DFT results

Mn3FeAl4 (space group P4/mmm, No. 123) by DFT (r2SCAN) (remark: doubtful: it includes the strain energy of another functional's geometry) => formation energy -0.22 eV/atom
Mg6SnAl (space group P4/mmm), on the lattice of Mg6GaAl by DFT-PBEsol (remark: doubtful: the k-mesh, or the interpolation on it, may be too coarse) => elastic constant C44 23.33 GPa
Bi2SbS2 (space group C2/m, No. 12), (001)-plane biaxial strain: +4.5%, cell clamped out of plane by DFT-PBEsol => energy relative to the unstrained cell 20.36 meV/atom, mean in-plane stress, positive in tension 2.583 GPa
Co4Ga (space group I4/m, No. 87), alternating spin-up and spin-down (001) planes by DFT-PBEsol => lattice constant a 5.501 Å, lattice constant c 3.477 Å, density 9.640 g/cm³, mean distance to the nearest neighbour 2.391 Å
FeAlSn (space group I4mm, No. 107) by MS1 => net magnetic moment 0.33 μB/atom
Ti3Te (space group Pm-3n, No. 223), uniaxial strain ε = -1% along [001] by DFT (r2SCAN) => volume 17.3 Å³/atom
Rh2CoRuAl4 (space group R-3m) by DFT-PBEsol (remark: without LO-TO splitting) => highest zone-center phonon frequency 363 cm-1
InAl2P3 (space group Imm2, No. 44) by GFN1-xTB (tight binding) => volume 23.0 Å³/atom
C6F4Cl2 (space group P21/c) by PET-MAD-S 1.6+D3(BJ) (machine-learned potential) (remark: without LO-TO splitting) => highest zone-center phonon frequency 1584 cm-1
Al8N4AsP3 (space group Cm, No. 8), uniaxial strain ε = +1.5% along [010] by TPSSh => calculated band gap 0.71 eV
CuPtAgAl (space group F-43m, No. 216) by PET-OMat-S (machine-learned potential) => lowest optical phonon at the zone centre (negative if imaginary) 126.6 cm⁻¹
Fe4Cu3Pt2 (space group Imm2, No. 44) by DFT (r2SCAN) => volume 12.8 Å³/atom
NaLiZnO2 (space group P3m1, No. 156) by DFT (LDA) => hole mass (harmonic mean over directions) 0.970 m_e
MnCo3Ga2 (space group P-3m1, No. 164), uniaxial strain ε = +2.4% along [1-100] by DFT (r2SCAN) => net magnetic moment 0.82 μB/atom
CuBiOTe (space group P4/nmm, No. 129) by DFT-PBEsol => formation energy -0.59 eV/atom
InN (space group P-6m2) by DFT-PBEsol => volume 13.0 Å³/atom; vs expt.: InN (P63mc): volume 15.39 Å³/atom (diffraction)